First-principles data

Compound & Symmetry & Functional & Result & lab value \\
\hline
TlAgHgSe$_{3}$ & Cm, No. 8 & r²SCAN+rVV10 & mean atomic volume 28.8 Å3/atom & - \\
YOF & I$\bar{4}$m2, No. 119 & QSGW with the vertex & quasiparticle band gap from QSGW including vertex corrections 6.96 eV; minimum direct band gap from QSGW with vertex corrections 7.34 eV & YOF (R-3m): band gap = 7.2 eV (powder) \\
CuMnF$_{4}$ & I4/mcm, No. 140 & DFT-HSE06 & mean atomic volume 11.4 Å3/atom & - \\
TlLaSe$_{2}$ & P6$_{3}$/mmc, No. 194 & HSEsol & calculated E$_{g}$ 2.10 eV & - \\